Compound  Symmetry  Case  Theory  Remark  Result  experiment
KRhSe2  #166  uniaxial strain ε = -1% along [0001]  PET-OMAD-S (machine-learned potential)  -  volume 22.0 Å³/atom  -
Cd5MnPt6  #71  -  SevenNet-0 (machine-learned potential)  -  volume 17.1 Å³/atom  -
cubic BaFeO3  #221  uniaxial strain ε = -2.4% along [111]  optPBE-vdW  -  volume 12.2 Å³/atom  unstrained BaFeO3 (R3m): volume 13.08 Å³/atom (293 K, diffraction)
Cl2HTl  #11  -  r2SCAN+rVV10  doubtful: it relaxed to a cell whose proportions differ from the given one's by over 8%  hole mass (harmonic mean over directions) 0.929 m_e; shear modulus (Hill average) 4.24 GPa; Young's modulus (Hill average) 11.46 GPa; Poisson's ratio (Hill average) 0.351  -
Mn2O8Sr  #164  -  LAK  -  computed band gap 1.92 eV  -
MgO6RhZn2  #146  pressurized to 5 GPa  PBEsol+DMFT  -  largest lasting moment of a d shell in the paramagnet 0.539 μB; largest instantaneous moment of a d shell 1.592 μB; mass enhancement of the quasiparticles 1.255  -
Ni2PdSn2  #156  (0001)-plane biaxial strain: +0.5%  r2SCAN  -  strain normal to the (0001) plane -0.297 %  -
Co3Ni2Pd2  #160  (11-20)-plane biaxial strain: -3%  PBEsol  -  strain normal to the (11-20) plane 2.831 %  -
HfLu3N4  #65  -  PBEsol  -  energy of formation -2.01 eV/atom  -
PSSb  #129  -  rVV10  -  volume 21.1 Å³/atom  -
MoO6SrTe  #149  with the lattice vectors of SrMnTeO6  HSE06  -  mean electron mass 2.32 m_e  -
Ca2Cd3Cu2  #12  (001)-plane biaxial strain: -0.8%  PBEsol  -  density of states within about 0.2 eV of the Fermi level 0.445 states/eV per atom; energy relative to the unstrained cell 0.682 meV/atom; mean in-plane stress, positive in tension -0.642 GPa  -
BaI2MgS2Sr  #65  -  HSE06  -  energy of formation -1.94 eV/atom  -
C2CuN3  #63  shear strain of +2.4% between the [001] and [100] directions  rev-vdW-DF2  -  onset of strong absorption (10 per μm) 2.616 eV; reflectance at 589 nm 19.25 %; refractive index at 589 nm 2.564; extinction coefficient at 589 nm 0.000; refractive index at 193 nm 1.504; extinction coefficient at 193 nm 1.274  -
O3SrTa  #140  uniaxial strain ε = +0.5% along [110]  r2SCAN  -  volume 13.2 Å³/atom  -
He  #225  -  HSE06+BSE  -  binding energy of the lowest direct exciton 5.602 eV; energy of the lowest bright exciton 15.34 eV; refractive index at 589 nm with excitons 1.146  -
Hf2CoMg  F-43m  -  PBEsol  -  energy of formation 0.30 eV/atom  -
MoNi3Si5  #156  -  AM05  doubtful: it includes the strain energy of another functional's geometry  energy of formation -0.36 eV/atom  -
AgAu4  #87  -  HSE06  doubtful: it includes the strain energy of another functional's geometry  energy of formation -0.04 eV/atom  -
rocksalt SZn  -  (001)-plane biaxial strain: -1.6%  r2SCAN+D3(BJ)  -  density of states within about 0.2 eV of the Fermi level 0.085 states/eV per atom; energy relative to the unstrained cell 5.054 meV/atom; mean in-plane stress, positive in tension -3.047 GPa  -
Cd3HgS8Zn4  #160  -  PBEsol  -  energy of formation -0.63 eV/atom  -
Al2B5N8Sc  #156  -  HSE06+D3(BJ)  -  energy of formation -0.41 eV/atom  -
Al3Co3MoNb  #25  -  SevenNet-0 (machine-learned potential)  -  energy of formation -0.31 eV/atom  -
C5MoSi3W  #160  biaxially strained by -4.5% in the (0001) plane, cell otherwise fixed  PBEsol  -  density of states within about 0.2 eV of the Fermi level 0.412 states/eV per atom; energy relative to the unstrained cell 86.68 meV/atom; mean in-plane stress, positive in tension -29.39 GPa  -
Co8MoTi2W  #156  -  r2SCAN  doubtful  energy of formation -0.09 eV/atom  -
Ga2Sr  #191  uniaxial strain ε = +3% along [1-100]  PBEsol+D3(BJ)  without LO-TO splitting  top optical phonon 231 cm-1  -
CsMnOSe  #129  -  r2SCAN  not the ground state  energy of formation -0.73 eV/atom  -
BaS4Se2Ta2  #8  -  rSCAN  -  mean electron mass 0.96 m_e  -
TiGeO4  I-4m2  -  HSE06  -  computed smallest direct gap 4.264 eV  -
Ge3Pu  #221  -  SCAN+rVV10  not the ground state  volume 18.2 Å³/atom  -
TiV2MoO6  R3  -  r2SCAN  doubtful  net moment 0.20 μB/atom  -
O5Ta2  #12  uniaxial strain ε = -1.2% along [100]  r2SCAN  -  energy relative to the unstrained cell 0.609 meV/atom; uniaxial stress, positive in tension -0.378 GPa  -